Simulation summary

According to PET-OMat-S (machine-learned potential), ZrTi2GeO8 (space group P2) (+3% uniaxial strain along [010]) has an average volume per atom of 12.3 Å3/atom.
When unstrained PbTiO3 (P4mm) is measured, the volume is 12.66 Å³/atom (90 K, diffraction). At the MACE-MPA-0 (machine-learned potential) level, tetragonal PbTiO3 (space group P4mm, No. 99) ((110) plane strained biaxially by +1%) shows an average volume per atom of 14.7 Å3/atom.
According to PET-OMAD-S (machine-learned potential), trigonal MgZn5O6 (space group P-3m1, No. 164) (uniaxial strain ε = -2% along [11-20]) has an E(ε) − E(0) of 2.830 meV atom⁻¹ and a tension-positive uniaxial stress of -4.818 GPa.
According to GGA-PBEsol, trigonal CrTiNbN3 (space group P3m1, No. 156) (under biaxial strain of -3% in the (0001) plane, other dimensions fixed) has an average nearest-neighbor distance of 2.044 Å, a minimum first-shell distance around N of 2.003 Å and a maximum first-shell bond length around nitrogen of 2.155 Å.
As measured, PdO (P42/mmc) has a formation enthalpy of -116.25 kJ/mol (298 K, EMF). At the MACE-MPA-0 (machine-learned potential) level, cubic PdO (space group Fm-3m, No. 225) shows an E_f of -0.12 eV atom⁻¹.
According to GGA-PBE, Na4Au2SbAs (space group Amm2) (-1.5% biaxial strain in the (100) plane) has a maximum first-shell bond length around gold of 3.054 Å and a strain perpendicular to the (100) plane of 1.330 %.
At the HSE06 level, tetragonal Sr2ZrSnO6 (space group I4/m, No. 87) (P = 2.5 GPa) shows a calculated Eg of 6.02 eV.
At the MACE-MPA-0 (machine-learned potential) level, LiAgTa2O6 (space group R3) shows an elastic constant C44 of 57.70 GPa.
In experiments on ZnS (F-43m), the band gap is 3.54 eV (sphalerite, 298 K). At the GW (G₀W₀@PBE) level, zinc blende ZnS shows a calculated Eg of 3.48 eV.
At the r²SCAN+D3(BJ) level, antifluorite K2Se (space group Fm-3m) (on the lattice of K2S) (remark: without LO-TO splitting) shows a maximum zone-center phonon frequency (no LO-TO splitting) of 159 cm^-1.
At the r²SCAN level, tetragonal Ba2SnTiO6 (space group P4/mmm, No. 123) (P = 6 GPa) (remark: doubtful) shows an orientationally averaged effective hole mass (harmonic average) of 1.445 mₑ.
According to GGA-PBE, orthorhombic ordered Ta0.25Nb0.75C (space group Cmmm, No. 65) ((001) plane strained biaxially by +2%) has a maximum first-shell bond length around carbon of 2.299 Å and a strain perpendicular to the (001) plane of -1.146 %.
According to r²SCAN, monoclinic AlIn5PAs5 (space group Pm, No. 6) has a lattice parameter along the a axis of 7.348 Å, a unit cell dimension b of 4.235 Å, a lattice parameter c of 10.40 Å, a calculated density of 5.166 g/cm3, an average nearest-neighbor distance of 2.565 Å and a ∠(a, c) of the conventional cell of 90.03 °.
At the SCAN level, monoclinic ordered Zr0.5Ti0.5O2 (space group Pc, No. 7) (remark: doubtful) shows an orientationally averaged effective hole mass (harmonic average) of 2.815 mₑ.
At the SCAN level, orthorhombic ZrTiSiGe (space group Pmmm, No. 47) (remark: doubtful: it includes the strain energy of another functional's geometry) shows an E_f of -0.56 eV atom⁻¹.
At the GGA-PBEsol level, eta-Hf3N2 (space group R-3m, No. 166) ((0001) plane strained biaxially by +1%) shows a D(E) averaged from about 0.2 eV below to about 0.2 eV above EF of 0.333 states/eV per atom, an E(ε) − E(0) of 3.666 meV atom⁻¹ and an average in-plane stress (σxx + σyy)/2 (tensile > 0) of 4.262 GPa.
At the HSE06 level, hexagonal ordered W0.5Mo0.5O2 (space group P-6m2, No. 187) (uniaxial strain ε = +1% along [1-100]) shows a calculated Eg of 0.89 eV.
At the RPBE level, orthorhombic TiSiO4 (space group Cmmm, No. 65) (fixed GeSiO4 cell) shows a calculated smallest direct gap of 1.244 eV.
At the r²SCAN level, an isolated sheet of ZrSn2S3Se3 (fixed TiSn2S3Se3 cell) shows an average nearest-neighbor distance of 2.580 Å, a thickness excluding van der Waals radii of 3.045 Å and an average of the 3 shortest interatomic distances from the Zr site of 2.511 Å.
At the r²SCAN level, MoReSe3Te (space group P3m1) (at 1.5 GPa) shows a D(E) averaged from about 0.2 eV below to about 0.2 eV above EF of 0.351 states/eV per atom, a spin polarization near the Fermi level of 77.94 % and a largest local spin magnetic moment μ_spin of 0.964 Bohr magnetons.
At the r²SCAN level, monoclinic Zr2PtNiSi4 (space group Pm, No. 6) ((001) plane strained biaxially by -2%) shows a D(E) averaged from about 0.2 eV below to about 0.2 eV above EF of 0.242 states/eV per atom.
When BeSe (zincblende, F-43m) is measured, the bulk modulus is 92 GPa. At the GFN1-xTB (tight binding) level, wurtzite BeSe shows a bulk modulus K of 89 GPa.
At the AM05 level, tetragonal K2MgH4 (space group I4/mmm, No. 139) ((001) plane strained biaxially by +3.6%) (remark: without LO-TO splitting) shows a maximum zone-center phonon frequency (no LO-TO splitting) of 1049 cm^-1.
As measured, unstrained Sr2CuO2Br2 (I4/mmm) has a = 3.991, c = 17.136 Å (diffraction). At the r²SCAN+D3(BJ) level, Sr2CuO2Br2 (space group I4/mmm) (+0.75% uniaxial strain along [001]) shows a lattice parameter along the a axis of 3.970 Å, a lattice parameter c of 17.39 Å, a calculated density of 5.220 g/cm3, an average nearest-neighbor distance of 2.474 Å, a minimum first-shell distance around Br of 3.083 Å and a maximum first-shell bond length around bromine of 3.139 Å.
According to GGA-PBE, Pb (space group Im-3m) has a D(E) averaged from about 0.2 eV below to about 0.2 eV above EF of 0.602 states/eV per atom and an average band velocity magnitude at EF of 13.11 10⁵ m/s.
According to GGA-PBEsol, orthorhombic Li2HSeCl (space group Imma, No. 74) has a calculated density of 2.199 g/cm3, an average nearest-neighbor distance of 2.015 Å, a lattice parameter along the a axis of 6.381 Å and a first-shell ⟨d⟩ at the Se site of 1.476 Å.
According to GGA-PBEsol, HfCoSi (space group F-43m) (remark: without LO-TO splitting) has a maximum zone-center phonon frequency (no LO-TO splitting) of 272 cm^-1.
According to GGA-PBEsol, rhombohedral GaAlAsSb (space group R3m, No. 160) ((0001) plane strained biaxially by +1.6%) has a strain perpendicular to the (0001) plane of -0.851 %.
According to r²SCAN, monoclinic PdRu3Ge4 (space group Pm, No. 6) has an average volume per atom of 15.0 Å3/atom.
At the r²SCAN+rVV10 level, TaMoSn2S8 (space group Pmm2) shows an E_f of -0.57 eV atom⁻¹.
At the GGA-PBE level, Al3As2Sb (space group I-4m2) (+1.5% uniaxial strain along [001]) shows an effective mass of electrons of 0.10 mₑ.
At the GGA-PBEsol level, double perovskite Cs2NaScCl6 (space group Fm-3m, No. 225) shows an average volume per atom of 28.2 Å3/atom.